First-principles data

A neutral vacant Te site (Va_Te) (site 5 of 5) in Pb4Se2Sn3Te5 (Cm) (cell size N_atoms = 42) was studied in PBEsol0 (remark: doubtful), where its computed widest DOS gap near the Fermi level E_F equals 0.610 eV and its computed ε(lowest unoccupied) − ε(highest occupied) equals 0.610 eV.
AsIn3P2 (C2) was studied in DFT (r2SCAN), where its computed widest DOS gap near the Fermi level E_F equals 0.693 eV and its computed ε(lowest unoccupied) − ε(highest occupied) equals 0.693 eV.
Cu substituting for Zn (site 3 of 5) in MgZn5O6 (Pm) (1 in 10) was studied in hybrid DFT (HSE06) (remark: doubtful), where its computed widest DOS gap near the Fermi level E_F equals 2.485 eV.
Ga2AlN3 (gallium aluminum nitride) (Cc) was studied in hybrid DFT (HSE06), where its computed widest DOS gap near the Fermi level E_F equals 3.978 eV and its computed ε(lowest unoccupied) − ε(highest occupied) equals 3.978 eV. As measured, Ga2AlN3 (alloy, P63mc) has a band gap of 4.09 eV (film, photoluminescence peak).
Within DFT (r2SCAN), KBS2 (R-3c) is found to have a computed widest DOS gap near the Fermi level E_F of 3.091 eV and a computed ε(lowest unoccupied) − ε(highest occupied) of 3.091 eV.
Al4Ga4Se7Te (P3m1) was studied in B3LYP, where its computed widest DOS gap near the Fermi level E_F equals 1.923 eV and its computed ε(lowest unoccupied) − ε(highest occupied) equals 1.923 eV.
Within DD-PBE0, a neutral P self-interstitial (P_i) in BGa3P4 (Amm2) (cell size N_atoms = 32) is found to have a computed widest DOS gap near the Fermi level E_F of 0.311 eV and a computed ε(lowest unoccupied) − ε(highest occupied) of 0.000 eV.
Within hybrid DFT (HSE06), a Ge atom occupying a C lattice site (Ge_C) in RbCuC2 (rubidium copper carbide) (P4_2/mmc) (1 in every 16 substituted) is found to have a computed widest DOS gap near the Fermi level E_F of 2.093 eV and a computed ε(lowest unoccupied) − ε(highest occupied) of 2.093 eV.
A Cl atom occupying a S lattice site (Cl_S) (2-fold site) in AsS3Sb (Pnma) (1 in every 24 substituted) was studied in TASK, where its computed widest DOS gap near the Fermi level E_F equals 1.247 eV and its computed ε(lowest unoccupied) − ε(highest occupied) equals 0.000 eV. In the lab, AsS3Sb (amorphous) shows an optical gap of 1.93 eV (film, 298 K, indirect allowed Tauc fit, as-prepared, optical transmission).
Within DFT (PBEsol), a N atom occupying an O lattice site (N_O) (site 2 of 3) in GeNaO5Sb (C2/c) (1 in every 20 substituted) (remark: doubtful) is found to have a computed widest DOS gap near the Fermi level E_F of 1.074 eV.
Within DFT (r2SCAN), a neutral vacant Se site (Va_Se) in NiAs-type MgSe (cell size N_atoms = 36) is found to have a computed widest DOS gap near the Fermi level E_F of 1.458 eV and a computed ε(lowest unoccupied) − ε(highest occupied) of 1.458 eV. In the lab, undoped MgSe (zinc blende, F-43m) shows a band gap of 4.05 eV (300 K).
A Hf atom occupying a Sr lattice site (Hf_Sr) in scheelite-type MoO4Sr (1 in every 4 substituted) was studied in hybrid DFT (HSE06), where its computed widest DOS gap near the Fermi level E_F equals 2.647 eV, its computed ε(lowest unoccupied) − ε(highest occupied) equals 1.065 eV, its net spin magnetization integrated over the cell equals 2 μ_B and its maximum atom-resolved spin moment equals 0.755 μ_B.
Within DFT (r2SCAN), a Sn atom occupying an Ir lattice site (Sn_Ir) in Sr4IrO6 (strontium iridium oxide) (R-3c) (1 in every 4 substituted) is found to have a computed widest DOS gap near the Fermi level E_F of 2.417 eV and a computed ε(lowest unoccupied) − ε(highest occupied) of 0.000 eV.
NaH3O2 (Pbca) was studied in rVV10, where its computed widest DOS gap near the Fermi level E_F equals 4.046 eV and its computed ε(lowest unoccupied) − ε(highest occupied) equals 4.046 eV.
Neutral Se on the Te site (Se_Te) (site 1 of 5) in Pb2Se5Sn8Te5 (P1) (cell size N_atoms = 40) was studied in hybrid DFT (HSE06) (remark: doubtful: the k-points may have missed a band edge, or a crossing of bands), where its computed widest DOS gap near the Fermi level E_F equals 0.364 eV and its computed ε(lowest unoccupied) − ε(highest occupied) equals 0.364 eV.
An In atom occupying a Si lattice site (In_Si) (site 1 of 2) in BeMgP4Si2 (I-4) (1 in every 10 substituted) was studied in hybrid DFT (HSE06) (remark: doubtful: the cells may be in different spin or electronic states, so their differences needn't come from the stated change), where its computed widest DOS gap near the Fermi level E_F equals 1.753 eV.